Computed values

As measured, V (Im-3m) at ambient pressure has a volume of 13.86 Å³/atom (diffraction). r²SCAN predicts that vanadium metal in Im-3m, no. 229 (under 3 GPa) has a volume per atom of 13.1 Å3/atom. MACE-MPA-0 (machine-learned potential) predicts that LaYAl2O6 in P4/mmm has a volume per atom of 10.7 Å3/atom. MACE-MPA-0 (machine-learned potential) gives Na2Mn2AsBi in P4mm, no. 99 a volume per atom of 23.3 Å3/atom. rev-vdW-DF2 predicts that PtMoSe4 in P2/m, no. 10 has a volume per atom of 21.2 Å3/atom. r²SCAN predicts that HfZr5C3N3 in Cm has a volume per atom of 12.5 Å3/atom. r²SCAN gives PbSnTe2 in P4/mmm (+1.6% uniaxial strain along [001]) a volume per atom of 34.2 Å3/atom. PBEsol+D3(BJ) predicts that In2GaAs3 in Cm (Cm order) has a volume per atom of 25.9 Å3/atom. r²SCAN predicts that orthorhombic yttrium orthochromite (remark: not the ground state) has a volume per atom of 11.0 Å3/atom. PBE predicts that InGa3N4 in P3m1, no. 156 has a volume per atom of 12.8 Å3/atom. PBE predicts that Ag8Cu7Al in P3m1, no. 156 (under uniaxial strain of +1.5% in the [11-20] direction) has a volume per atom of 15.3 Å3/atom. PBEsol gives 6H-GeC in P63mc (started as P63mc) a volume per atom of 11.9 Å3/atom. PBEsol gives Rh3Pb2Se2 in R-3m, no. 166 a volume per atom of 19.5 Å3/atom.